cadmium polonide (CdPo) [F-43m] | r²SCAN | E$_{form}$ -0.37 eV/atom
LiPdGa2 [Fm-3m] | anisotropic Eliashberg theory in PBEsol | T$_c$ (aniso. Eliashberg) 0.4 K
Ba$_3$Si$_3$F$_2$ [Cmcm] | r²SCAN | volume 26.3 Å³/atom
Sr$_3$PbO$_4$ [R3m] | HSE06 | calculated direct band gap 2.90 eV
TmHg$_6$Tl [P-6m2] | r²SCAN (remark: 4f moments left out) | magnetic moment per atom 0.00 μB per atom
barium monoaluminate (BaAl$_2$O$_4$) [P6$_3$22] | HSE06 | magnetic moment per atom 0.00 μB per atom
water (H$_2$O) [Cmc2$_1$] | r²SCAN, of the electrons alone, at long wavelengths | refractive index 1.335 | birefringence 0.002 [experimental value: H2O (ice, P63/mmc): refractive index = 1.309 (white light); H2O (ice, hexagonal, P63/mmc): size of the birefringence = 0.0014 (at 589 nm)]
PtHgIn [F-43m] | r²SCAN | E$_{form}$ -0.31 eV/atom
Ag4ZnTeO6 [P3112] | HSE06 | E$_{form}$ -0.62 eV/atom
K$_2$SiSb$_2$ [Ibam] | r²SCAN+rVV10 | lowest optical phonon frequency at Γ 51 1/cm | maximum phonon frequency ω$_{max}$ at Γ (with NAC) 366 1/cm
Sr2(PF6)2ClF [C2] | r²SCAN | calculated direct band gap 7.03 eV
CeRhGeN [P4/nmm] | r²SCAN | mass density 7.94 g cm⁻³ | energy above the convex hull of competing phases -43 meV per atom | cohesive energy E$_c$ 5.69 eV/atom | total DOS at the Fermi energy 0.32 per eV per atom
SrZnPF [P4/nmm] | r²SCAN | static ε$_r$ 15.1
BaMgSbAs [I4/mmm] | r²SCAN+rVV10 | spectral width of the transparent region above the lowest plasmon frequency 0.00 eV | hyperbolic bandwidth 1.41 eV | metric chroma (C*) 10 | L* value 52 | redness (a*) 0.00 | color coordinate b* -10
Sr$_3$MgGe$_2$O$_8$ [P2$_1$/c] | r²SCAN | mass density 4.88 g cm⁻³ | energy above the convex hull of competing phases 14 meV per atom | cohesive energy E$_c$ 5.38 eV/atom
InTe [Cmc21] | r²SCAN | E$_{form}$ -0.43 eV/atom [experimental value: InTe (I4/mcm): formation enthalpy = -71.2 kJ/mol (298.15 K, direct synthesis in a calorimetric bomb)]